First-principles data

When Rb2I2BrCl in Cm (1 + 1 superlattice) is calculated with DFT-PBEsol, the ε∞ (isotropic average) is 3.445 and the polarization-averaged long-wavelength refractive index is 1.856.

We ran r2SCAN+rVV10 on C2FeN2S2 in C2/m (-0.75% strain applied along the [100] axis) (remark: not the ground state) and found that its unit cell dimension a is 10.47 Å, its b-axis length is 3.695 Å, its unit-cell parameter c is 6.126 Å, its crystallographic density Dx is 2.490 g/cm³, its average distance from each atom to its closest neighbor is 1.420 Å and its minimum first-shell coordination distance d_min of S is 1.640 Å. Experiment gives C2FeN2S2 (C2/m) a = 10.63, b = 3.742, c = 6.168 Å (10 K, neutron powder diffraction, on the paper's own axes).

We ran DFT-HSE06 on MgS4SeZn4 in R3m (+1% (0001) biaxial strain) and found that its calculated minimum direct band gap is 2.785 eV.

When Au2CaSiTe4 in I-42m is calculated with PBE0, the calculated band gap is 1.75 eV.

When CuMoNi in P-6m2 is calculated with DFT-r2SCAN, the calculated band gap is 0.00 eV.

We ran DFT-r2SCAN on rubidium monosilicide in P-62m and found that its volume is 46.5 A^3/atom. In experiments on RbSi (P-43n), the volume is 34.66 Å³/atom (293 K, diffraction).

When C2GePTi4 in P-6m2 is calculated with DFT-PBEsol, the G_VRH is 125.5 GPa, the VRH Young's modulus is 305.5 GPa, the elastic stiffness c11 is 318.4 GPa, the elastic stiffness c12 is 92.86 GPa, the elastic stiffness c13 is 115.8 GPa and the elastic stiffness c33 is 338.9 GPa.

We ran DFT-r2SCAN on Si4TaV in Cm and found that its heat of formation is -0.03 eV per atom.

When Ni2In in Fd-3m is calculated with DFT (LDA), the heat of formation is -0.05 eV per atom.

When InY2Zn in Fm-3m is calculated with CHGNet 0.3.0 (machine-learned potential), the softest optical mode frequency at q = 0 (negative if unstable) is 56.28 cm-1.

We ran AM05 on CsRbAu2O4 in Amm2 and found that its volume is 24.0 A^3/atom.

We ran DFT-PBEsol on Mg2AuRh in P4/mmm and found that its elastic stiffness c33 is 128.1 GPa, its elastic stiffness c44 is 79.62 GPa, its isotropically averaged Drude plasma energy is 4.848 eV, its unscreened plasma energy in the basal plane is 4.614 eV, its intraband plasma energy for polarisation parallel to the c axis is 5.285 eV and its product of resistivity and electron mean free path, averaged over directions is 17.21 10⁻¹⁶ Ω m².

When sodium manganese trichloride in R-3 is calculated with optB86b-vdW, the maximum local spin moment is 4.437 μB.

We ran DFT-r2SCAN on orthorhombic zirconium(IV) molybdate (-1.6% (001) biaxial strain) (remark: without LO-TO splitting) and found that its highest phonon wavenumber at q = 0 (without LO–TO splitting) is 1021 cm-1.

When Cd3O8Zn in R-3 is calculated with DFT-r2SCAN (remark: doubtful), the electron effective mass is 1.43 m0.

When Cd3HgS2Se2 in R3m is calculated with Stillinger-Weber (force field), the G_VRH is 31.75 GPa, the VRH Young's modulus is 80.73 GPa, the elastic stiffness c11 is 104.3 GPa, the elastic stiffness c12 is 37.77 GPa, the elastic stiffness c13 is 34.39 GPa and the elastic stiffness c33 is 107.5 GPa.

We ran DFT-PBEsol on AgCu3Ru2 in Amm2 (external pressure of 3 GPa) and found that its volume is 13.0 A^3/atom.

We ran DFT-r2SCAN on FeNi10Pt in C2/m and found that its crystallographic density Dx is 10.43 g/cm³, its average distance from each atom to its closest neighbor is 2.466 Å, its unit cell dimension a is 7.105 Å, its b-axis length is 7.098 Å, its unit-cell parameter c is 5.581 Å and its lattice angle β of the conventional cell is 108.6 °.

We ran DFT-PBEsol on Al4Ga3Sb7 in R3m and found that its volume is 28.9 A^3/atom.

We ran DFT-HSE06 on CuGaIrZn in F-43m and found that its volume is 13.6 A^3/atom.

We ran DFT-r2SCAN on CNNbTi in P-3m1 (in the TiMoCN lattice) and found that its basal-plane ρe-ph at 300 K is 44.49 uOhm cm, its e-ph resistivity at 300 K (I ∥ c) is 52.27 uOhm cm, its total EPC strength λ is 0.390 and its electron mean free path λ (300 K) is 5.230 nm.

When MgYSn2 in P4/mmm is calculated with DFT (LDA), the density of electronic states g(E) within roughly 0.2 eV on either side of the Fermi level is 0.463 states/eV per atom, the average Fermi velocity is 6.858 10⁵ m/s, the G_VRH is 28.10 GPa, the VRH Young's modulus is 73.87 GPa, the elastic stiffness c11 is 87.44 GPa and the elastic stiffness c12 is 56.36 GPa.

When Ir5RhSi4 in C2/m (+3.6% equibiaxial strain in (001), other strain components zero) is calculated with DFT-r2SCAN, the average distance from each atom to its closest neighbor is 2.453 Å, the minimum first-shell coordination distance d_min of Ir is 2.417 Å and the maximum first-shell bond length around iridium is 3.058 Å.

When Ag3RbTe2 in P-3m1 (-0.8% (0001) biaxial strain) is calculated with r2SCAN+D4, the strain energy is 0.370 meV/atom and the average in-plane normal stress (+ tensile, − compressive) is -0.214 GPa.

When Mg3O4Zn in P4/nmm (-0.75% (001) biaxial strain) is calculated with PET-OMAD-S (machine-learned potential), the average lattice thermal conductivity at 300 K is 16.31 W/m-K, the phonon thermal conductivity perpendicular to the c-axis at 300 K is 17.86 W/m-K, the lattice thermal conductivity parallel to c (300 K) is 13.20 W/m-K and the average κL at 300 K (isotopically pure) is 16.97 W/m-K.

When C6Si5W in P3m1 is calculated with DFT-PBEsol, the bulk modulus is 227 GPa.

We ran DFT-PBEsol on Al4Nb3TaV4 in Pmm2 (+1% (001) biaxial strain) and found that its density of electronic states g(E) within roughly 0.4 eV on either side of the Fermi level is 0.891 states/eV per atom, its strain energy is 2.746 meV/atom and its average in-plane normal stress (+ tensile, − compressive) is 2.786 GPa.

When InN6Sc2Y3 in Cmmm is calculated with PET-OMAD-S (machine-learned potential), the softest optical mode frequency at q = 0 (negative if unstable) is -43.63 cm-1.

When ScCu2 in P6/mmm is calculated with DFT-r2SCAN, the calculated band gap is 0.00 eV.

When gallium orthovanadate in Cmcm is calculated with DFT-r2SCAN, the unit cell dimension a is 5.576 Å, the b-axis length is 8.193 Å, the unit-cell parameter c is 6.017 Å, the crystallographic density Dx is 4.462 g/cm³, the average distance from each atom to its closest neighbor is 1.747 Å and the avg. distance from Ga to its 6 NNs is 1.984 Å.

We ran DFT-PBEsol on Li2ZnBr2Cl2 in Cmm2 and found that its shear sound speed (polycrystalline) is 1.489 km s⁻¹ and its Debye temperature derived from elastic moduli is 170.9 K.

When Fr2RbBiH3F3 in Fmm2 is calculated with DFT-r2SCAN, the heat of formation is -1.40 eV per atom.